Calculated properties

In experiments on bulk SnO2 (tetragonal, P42/mnm), the band gap is 3.6 eV. With DFT-PBE, we obtain for a (100)-oriented surface of rutile tin dioxide (#136) (4.8 Å thick film) a calculated energy gap of 1.81 eV.
With HSE06@PBE, we obtain for a (100)-oriented surface of Al3AsIn2P4 (#44) (4.0 Å thick film) a calculated energy gap of 2.74 eV.
In the lab, TiO2 (phase not stated) shows a band gap of 3.2 eV. With PBEsol+U, we obtain for TiO2 (titanium dioxide) (#180) a calculated energy gap of 3.60 eV.
When YNbO4 (C2/c) is measured, the optical gap is 4.4 eV (luminescence excitation spectrum). Calculations on YNbO4 (yttrium niobate) (#4) with DFT-PBEsol yield a calculated energy gap of 2.57 eV.
Calculations on Al2GaInS5Se (#6) with DFT-HSE06 yield a calculated energy gap of 1.89 eV.
With DFT-PBEsol, we obtain for a thin (0001)-oriented layer of Hg3Li (with a thickness of about 7 Å) a calculated energy gap of 0.00 eV.
With DFT-PBEsol, we obtain for a (100)-oriented surface of Si2TiW (#44) (9.3 Å thick film) a calculated energy gap of 0.00 eV.
Calculations on the (11-20) surface of InAlSb2 (R3m) (11.2 Å film) with HSE06@PBE yield a calculated energy gap of 1.04 eV.
When InAs (wurtzite, P63mc) is measured, the band gap is 0.48 eV (nanostructure, 10 K, polarized photocurrent spectroscopy). With DFT-PBEsol, we obtain for a (10-10)-oriented surface of wurtzite indium arsenide (#186) (14.9 Å thick film) a calculated energy gap of 0.41 eV.
Experiment gives InTe (P63/mmc) a band gap of 1.8 eV (film, 2 layers, scanning tunnelling spectroscopy). With PBE+D3(BJ), we obtain for an ultrathin sheet of InTe (indium monotelluride) (#194) (2 ML) a calculated energy gap of 0.96 eV.
Calculations on CuP4Sn2Tl (#5) with HSE06+D3(BJ) yield a calculated energy gap of 0.67 eV.
Calculations on CdMgTe2 (#8) with WC yield a calculated energy gap of 1.36 eV.
With HSE06@PBE, we obtain for a (010)-oriented surface of HfZrO4 (HZO) (#7) (5.0 Å thick film) a calculated energy gap of 5.19 eV.
Experimentally, bulk In (I4/mmm) has a band gap of 0 eV (a metal, no gap). With DFT-r2SCAN, we obtain for a (001)-oriented surface of bcc indium (7.4 Å thick film) a calculated energy gap of 0.00 eV.
With HSEsol, we obtain for the (11-20) surface of Al2CS (R3m) (6.9 Å film) a calculated energy gap of 1.88 eV.
When CuGaSe2 (I-42d) is measured, the band gap is 1.68 eV (chalcopyrite). Calculations on chalcopyrite copper gallium diselenide (#122) with HSEsol yield a calculated energy gap of 1.02 eV.
With PBE0@PBE, we obtain for a (10-10)-oriented surface of Cl6LiRb2Rh (#164) (11.9 Å thick film) a calculated energy gap of 4.18 eV.
Calculations on an ultrathin sheet of Se2Te2VZr (#6) (1-layer-thick film) with DFT (LDA) yield a calculated energy gap of 0.00 eV.
In experiments on bulk MgSe (zinc blende, F-43m), the band gap is 4.05 eV (300 K). Calculations on a (110)-oriented surface of zinc-blende magnesium selenide (4.2 Å thick film) with HSE06@PBE yield a calculated energy gap of 4.05 eV.
With DFT-HSE06, we obtain for the (11-20) surface of Be3ZnS2Se2 (R3m) (9.0 Å film) a calculated energy gap of 2.98 eV.
Calculations on the (010) surface of Pb3Se2Te (C2/c) (19.8 Å film) with AM05 yield a calculated energy gap of 0.41 eV.
Calculations on the (100) surface of Cu2GeTe3 (Imm2) (4.3 Å film) with DFT-r2SCAN yield a calculated energy gap of 0.57 eV.
Experimentally, SSeW (R3m) has an optical gap of 1.77 eV (film, 1 layer, 295 K, micro-photoluminescence peak). Calculations on an ultrathin sheet of SSeW (#160) (4 ML) with DFT (LDA) (remark: doubtful: so small a gap may close between the k-points) yield a calculated energy gap of 0.06 eV.
Calculations on a (010)-oriented surface of C3Si5 (#8) (4.8 Å thick film) with vdW-DF-C09 yield a calculated energy gap of 0.00 eV.
Calculations on a (111)-oriented surface of Cd3Nb (#221) (12.2 Å thick film) with BLYP yield a calculated energy gap of 0.00 eV.
With B3LYP, we obtain for the (11-20) surface of In3P2As (P3m1) (8.5 Å film) a calculated energy gap of 2.07 eV.
Calculations on Ge3N4 (germanium nitride) (#220) with DFT-PBE yield a calculated energy gap of 1.36 eV.
With PBE0@PBE, we obtain for an ultrathin sheet of BiI6Sb (#149) (1-layer-thick film) a calculated energy gap of 3.61 eV.
Calculations on AsGa2InSb2 (#119) with PBE+D3 yield a calculated energy gap of 0.00 eV.
With PBE0@PBE, we obtain for NaPF6 (sodium hexafluorophosphate) (#225) a calculated energy gap of 10.42 eV.
With DFT-PBEsol, we obtain for HgZnSeTe (P3m1) a calculated energy gap of 0.00 eV.
Calculations on AlB3N2P2 (#8) with HSE06@PBE yield a calculated energy gap of 2.55 eV.